Y2Pd6B in P4/mmm, neutral Pd vacancy (13-fold site), 36-atom cell by r2SCAN+SOC => average DOS within approximately ±0.4 eV of the Fermi level 0.338 states/eV per atom
HfTi3Ta4Cr4 in P2/m by HSE06 => average DOS within approximately ±0.4 eV of the Fermi level 0.624 states/eV per atom, mixing energy relative to TiTaCr and HfTaCr in the Imma structure 8.320 meV per atom
ZrSn3O8 in I-42m by HSE06 (remark: doubtful: the cell and its end members may not have kept one structure) => mixing energy relative to ZrO2 and SnO2 in the P42/nmc structure -7.035 meV per atom
AgCu5 in Amm2, (010) facet, 3.9 Å slab by PBEsol => average DOS within approximately ±0.2 eV of the Fermi level 0.298 states/eV per atom
WPd12 in Im-3 by HSEsol => average DOS within approximately ±0.4 eV of the Fermi level 0.727 states/eV per atom
CuNi5Ag6Al4 in Fmm2 by PBEsol => ΔHf -0.12 eV/atom
YbCo2Si2 in Fmmm by HSEsol => average DOS within approximately ±0.4 eV of the Fermi level 0.353 states/eV per atom
lapieite (CuNiSbS3) by r2SCAN => average volume per atom 18.7 A^3/atom
ilmenite NiTiO3 in R-3 by mBJ (remark: not the ground state) => largest local spin magnetic moment μ_spin 1.779 μ_B [experimental value: ordered moment 2.2 μB (trigonal, for Ni, 4.2 K)]
Pb2SnS2Te in P-3m1, (11-20) surface, 6.4 Å film by r2SCAN => mean NN distance 2.817 Å, film thickness t from the outermost nuclear positions 4.784 Å, minimum distance between any two atoms 2.590 Å
Ni2InSn3 in Pn-3m by r2SCAN => average volume per atom 19.8 A^3/atom
D03 Fe3Ga, Mg atom occupying a Ga lattice site, 1/8 substitution by r2SCAN => average DOS within approximately ±0.4 eV of the Fermi level 0.734 states/eV per atom, spin polarization ratio near the Fermi energy -54.57 %, total magnetic moment per cell 61.74 μ_B, largest local spin magnetic moment μ_spin 2.776 μ_B
TaPt in Cmcm, (110) surface, 5.4 Å film by r2SCAN => mean NN distance 2.622 Å, film thickness t from the outermost nuclear positions 4.174 Å, minimum distance between any two atoms 2.576 Å
MgHfZn in P4/nmm by MACE-MPA-0 (machine-learned potential) (remark: doubtful: it relaxed to a cell whose proportions differ from the given one's by over 8%) => bulk modulus 69 GPa
ScTi4Ir5 in P4/mmm by r2SCAN => a-axis lattice constant 2.968 Å, c 17.31 Å, density ρ 13.05 g/cc, mean NN distance 2.689 Å, minimum distance between any two atoms 2.624 Å
Sr4Au5Ge3 in Cm, neutral Au vacancy (site 1 of 5), 36-atom cell by PBEsol (remark: doubtful: the average over energy may be far from the value at the Fermi level itself, and can even change the other way) => average DOS within approximately ±0.4 eV of the Fermi level 0.341 states/eV per atom
Mg2ScZn in I4/mmm, (100) facet, 9.0 Å slab by r2SCAN => surface energy σ 1.13 J/m2
La3Y2Bi4Sb in Imm2 by MACE-MPA-0 (machine-learned potential) => transverse sound velocity vt of the polycrystalline aggregate 1.939 km/s, Debye characteristic temperature from elastic data 196.7 K
CoS2O6F2 in P-3 by HSE06 => largest local spin magnetic moment μ_spin 2.768 μ_B
gamma-lithium thiophosphate, N atom occupying a S lattice site (site 2 of 3), 1/16 substitution by rMS-RPBEl => total magnetic moment per cell 0.997 μ_B, largest local spin magnetic moment μ_spin 0.469 μ_B
BaGa3Al in I4mm, (100) facet, 9.1 Å slab by r2SCAN+SOC => WF 3.52 eV
SrLa2Ag in P4mm, Ba atom occupying a Sr lattice site, 1/8 substitution by HSE06 => average DOS within approximately ±0.4 eV of the Fermi level 1.025 states/eV per atom
lanthanum niobate in P2/c, (010) facet, 17.0 Å slab by HSEsol+SOC => calculated direct gap Eg,dir 5.094 eV [experimental value: LaNbO4 (C2/c): optical gap 4.35 eV (from a fit that allows for excitons, at an unstated temperature, by diffuse reflectance, on a powder)]
V6Mo in C2/m, (100) facet, 8.9 Å slab by r2SCAN+SOC => average DOS within approximately ±0.2 eV of the Fermi level 1.314 states/eV per atom